Simulation summary

Q: What does r2SCAN+rVV10 give for tetragonal KMnAs (potassium manganese arsenide) (#129)?
A: The computed least direct gap is 1.32 eV.

Task: estimate the r2SCAN+rVV10 result for tetragonal AgAlSnSe4 (silver aluminum tin selenide) (#82).
Answer: energy of the cheapest swap of two unlike atoms 0.24 eV

Q: What does r²SCAN give for the (112) facet of tetragonal Mn2AlSi (manganese aluminum silicide) (#139) (remark: on (112), nearest to Mn)?
A: The barrier to splitting gaseous H2 in r2SCAN is 0.026 eV.

Q: What does r2SCAN+rVV10 give for tetragonal Li4CuAgGe2 (lithium copper silver germanide) (#122)?
A: The net moment is 0.00 μB per atom.

Task: estimate the r2SCAN+D4 result for rhombohedral Ac4N3 (actinium nitride) (#166).
Answer: volume 24.3 Å³ per atom

Task: estimate the r²SCAN result for the (100) surface of Ca7ZnV8O16 (C2/m) (remark: may be polar).
Answer: surface energy 1.02 J/m²

Q: What does r2SCAN+rVV10 give for B20 FeSi?
A: The energy of formation is -0.30 eV per atom.
Measurements on it find a formation enthalpy of -19 kcal/mol (298 K).

Task: estimate the PBEsol result for cubic Ta3Cr3N (tantalum chromium nitride) (#227).
Answer: shear modulus 128 GPa and Young's modulus 334 GPa

Task: estimate the HSE06 result for 15R-ZnS (R3m).
Answer: volume 20.0 Å³ per atom
In experiments on ZnS (R3m), the volume is 19.85 Å³/atom (15-layer polytype, diffraction).

Task: estimate the r²SCAN result for the (100) facet of monoclinic Mg2V2O7 (magnesium vanadium oxide) (#15).
Answer: surface energy 0.81 J/m²

Task: estimate the r²SCAN result for dilute-limit Au incorporation in tetragonal HfTa2N (hafnium tantalum nitride) (#129).
Answer: heat of solution of Au 0.26 eV, heat of solution of Au at saturation 0.86 eV and change of volume by one atom of Au -2.2 Å³

Task: estimate the the study of doping limits (r2SCAN+rVV10, against HSE06's band edges) result for monoclinic SnGeTe2 (#6).
Answer: n-type doping limit below the conduction-band bottom 0.57 eV and p-type doping limit above the valence-band top -0.74 eV

Task: estimate the vdW-DF-cx result for hexagonal LaNiSb (lanthanum nickel antimonide) (#194).
Answer: net moment 0.00 μB per atom

Task: estimate the r2SCAN+rVV10 result for orthorhombic Rb2Cu2SnTe4 (rubidium copper tin telluride) (#72).
Answer: energy of formation -0.56 eV per atom

Q: What does r2SCAN (on a learned potential's structures, which DFT didn't relax again where its forces were small, with any size correction from that potential's own relaxations) give for ZnV2O6 (C2/m) (ion: Cu, by: interstitial, directions: 1)?
A: The migration barrier for interstitial Cu along the easiest path is 0.664 eV.

Q: What does r2SCANh give for monoclinic Cu8Ga7SiO16 (#12)?
A: The net moment is 0.00 μB per atom.

Q: What does r²SCAN give for Ti6N (P-31m) (no spin)?
A: The volume is 15.4 Å³ per atom.

Task: estimate the r²SCAN result for SrPr2O4 (Pnma).
Answer: energy of formation -3.38 eV per atom

Q: What does r²SCAN give for an interstitial carbon atom in trigonal SrGe4O9 (#150) (remark: with the framework broken)?
A: The binding energy of one added C atom is -3.59 eV.

Q: What does r²SCAN give for Ba3(BO3)2 (R-3c)?
A: The computed band gap is 4.93 eV.

Q: What does r2SCAN (on a learned potential's structures, which DFT didn't relax again where its forces were small, with any size correction from that potential's own relaxations) give for La3Fe5O12 (Ia-3d) (remark: here with no correction for the supercell's size)?
A: The migration barrier for O by vacancies in all three directions is 0.70 eV.

Task: estimate the HSE06 result for monoclinic Cu2CdGeTeSe3 (#8).
Answer: computed least direct gap 0.80 eV

Q: What does a learned potential, on slabs that it relaxed and DFT didn't give for Chevrel-phase Mo3Te4?
A: The mean surface energy of the equilibrium shape, from slabs that a learned potential relaxed and DFT didn't is 0.50 J/m², the share of the equilibrium shape on its main form of face, from slabs that a learned potential relaxed and DFT didn't is 78 %, the flatness of the equilibrium shape, from slabs that a learned potential relaxed and DFT didn't is 1.05, the elongation of the equilibrium shape, from slabs that a learned potential relaxed and DFT didn't is 1 and the sphericity of the equilibrium shape, from slabs that a learned potential relaxed and DFT didn't is 0.87.

Q: What does HSE06 give for tetragonal Rb3Ca2F7 (rubidium calcium fluoride) (#139)?
A: The computed band gap is 8.21 eV.

Q: What does r2SCAN+D4 give for tetragonal ThOSe (#129)?
A: The bulk modulus is 129 GPa.

Q: What does r²SCAN give for CaHf3N4 (P63/mmc)?
A: The net moment is 0.00 μB per atom.

Task: estimate the r2SCAN, against HSE06's band edges result for a silicon-on-oxygen substitution in orthorhombic Bi2Al4O9 (bismuth aluminum oxide) (#55).
Answer: defect's donor level, below the conduction-band bottom 1.32 eV

Task: estimate the G0W0 from r2SCAN, with the vacuum from r2SCAN result for the (111) facet of orthorhombic Ca2ZrO4 (calcium zirconium oxide) (#55) (atoms: as cut).
Answer: ionisation energy by G0W0 7.14 eV and electron affinity by G0W0 0.91 eV

Task: estimate the r2SCAN, against HSE06's band edges result for a nitrogen-on-oxygen substitution in K2NiF4-type Ca2GeO4.
Answer: defect's donor level, below the conduction-band bottom 3.55 eV, defect's acceptor level, above the valence-band top 2.02 eV and defect's deepest level, from the nearer band edge 2.02 eV

Task: estimate the HSE06 result for HgIn2Se4 (I-4).
Answer: computed least direct gap 1.44 eV and computed band gap with spin-orbit coupling 1.30 eV
When it is measured, the band gap is 1.45 eV and the band gap is 1.58 eV (experimental column of Table 2).

Task: estimate the HSE06 result for monoclinic MgZn2Te3 (magnesium zinc telluride) (#9).
Answer: computed band gap 2.48 eV

Q: What does r²SCAN give for a CrB-type ZrNi(010) slab (remark: on (010), N next to Zr, H to Ni and Zr)?
A: The barrier to splitting adsorbed NH3 in r2SCAN is 0.67 eV, the energy of NH3's fragments side by side in r2SCAN is -2.28 eV and the transition-state energy for splitting NH3 in r2SCAN is -0.359 eV.